First-principles data

formula	space group	method	result	experimental value
intermetallic Hf2Ni	#62	r2SCAN	E_f -0.31 eV atom⁻¹	-
intermetallic Lu2YFe3Al3	#166	r2SCAN	D_calc 7.15 g/cc; energy relative to competing phases 28 meV atom⁻¹; atomization energy per atom 4.47 eV atom⁻¹; total DOS at the Fermi energy 0.52 per eV per atom	-
silver aluminum sulfide AgAlS2	#156	r2SCANh	E_f -0.88 eV atom⁻¹	-
cesium nickel mercury hydride Cs2NiHgH6	#225	r2SCAN+rVV10	bulk elastic modulus 19 GPa	-
Zn(OH)F	#4	r2SCAN	calculated Eg 3.44 eV	Zn(OH)F (Pna21): optical gap = 3.6 eV (298 K, direct transition assumed, UV-Vis Tauc plot)
SrMnSbAs	#44	r2SCAN+rVV10	max. atomic moment 3.99 μ_B; net magnetization 0.00 T; absolute spin polarisation at the Fermi level 0.0 %; ferromagnetic stabilization energy relative to the lowest competing magnetic order -401.6 meV per magnetic atom	-
Sr2TaO3(BO3)	P21/m	r2SCAN	D_calc 5.51 g/cc; energy relative to competing phases 60 meV atom⁻¹; atomization energy per atom 6.61 eV atom⁻¹	-
demicheleite-(Cl) (BiSCl)	#62	HSE06+D3	E_f -0.76 eV atom⁻¹	formation enthalpy = -208 kJ/mol (give or take 0.023, at 298 K, from decomposition pressures)
Sr2FeSiO6	#225	r2SCAN+U	magnetic moment per atom 0.60 μ_B/atom	-
Rh2BeAl	Fm-3m	the RPA on formation and cohesion (on PBEsol's orbitals)	E_f (RPA) -0.88 eV atom⁻¹; E_coh (RPA) 5.18 eV atom⁻¹	-
Fe2Ni2SiP	#11	r2SCAN	E_f -0.28 eV atom⁻¹	-
LuNiO3	R3	r2SCAN+U	D_calc 8.87 g/cc; energy relative to competing phases 67 meV atom⁻¹	-
NiTi4BN4	#129	r2SCAN	calculated Eg 0.00 eV	-
magnesium cobalt hydride MgCoH3	#221	PBE	D_calc 4.00 g/cc; energy relative to competing phases 27 meV atom⁻¹; atomization energy per atom 2.85 eV atom⁻¹; total DOS at the Fermi energy 0.20 per eV per atom	-
lithium magnesium copper nitride Li3MgCuN2	#74	HSE06	E_f -0.36 eV atom⁻¹	-
potassium manganese oxide KMnO2	#59	HSE06	E_f -1.78 eV atom⁻¹	-
iron vanadium molybdenum oxide FeVMoO7	#2	r2SCAN+U	magnetic moment per atom 0.00 μ_B/atom	-
NaHS	P213	HSE06	calculated Eg 4.54 eV	-
KAgTe	P63/mmc	HSE06	calculated minimum direct band gap 1.42 eV	-
sodium tantalum oxide NaTa3O8	#72	G0W0@r2SCAN	lowest direct r2SCAN+G0W0 bandgap 4.64 eV; Eg,dir − Eg (G0W0 on r2SCAN) 0.13 eV	-
manganese mercury oxide Mn2Hg15O3	#1	r2SCAN	magnetic moment per atom 0.00 μ_B/atom	-
AlB3O6	C2	r2SCAN	D_calc 2.43 g/cc; energy relative to competing phases 59 meV atom⁻¹; atomization energy per atom 6.62 eV atom⁻¹	-
CuOsF6	P-1	HSE06	magnetic moment per atom 0.00 μ_B/atom	-
Cu2B3S4	#12	r2SCAN	E_f -0.25 eV atom⁻¹	-
intermetallic LuHfFe3Co	#160	r2SCAN	max. atomic moment 2.58 μ_B; net magnetization 0.92 T; absolute spin polarisation at the Fermi level 1 %; ferromagnetic stabilization energy relative to the lowest competing magnetic order 157 meV per magnetic atom	-
calcium aluminum chloride Ca2AlCl7	#5	r2SCAN	electronic part of the relative permittivity at the r²SCAN level 2.59	-
CaGeSe2	R-3m	PBEsol, harmonic	PBEsol frequency of the lowest zone-center optical mode (imaginary given as negative) 66 cm-1; GGA-PBEsol frequency of the top Gamma-point phonon excluding the LO shift 219 cm-1; PBEsol frequency of the softest cell-doubling mode (negative values denote imaginary modes) 52 cm-1; most negative phonon frequency (PBEsol, 0 if no imaginary modes) 0 cm-1; highest phonon frequency calculated with PBEsol 252 cm-1; average phonon wavenumber in GGA-PBEsol 126 cm-1	-
TiP2S6	#43	r2SCAN	electronic part of the relative permittivity at the r²SCAN level 5.54	-
scandium phosphide ScP2	#14	derived from the RPA on formation and cohesion (on PBEsol's orbitals)	compound formation energy per phosphorus atom in the random phase approximation -1.52 eV	-
ruthenium zirconium germanide Ru2ZrGe	#225	r2SCAN	magnetic moment per atom 0.00 μ_B/atom	-
cesium cobalt fluoride Cs2CoF6	#225	r2SCAN	volume per atom 19.6 A^3/atom	volume = 19.68 Å³/atom (diffraction)
CeTi2O6	C2/m	r2SCAN+U	E_f -3.45 eV atom⁻¹	formation enthalpy = -2949 kJ/mol, or -3.396 eV/atom (298 K, oxide melt drop solution calorimetry)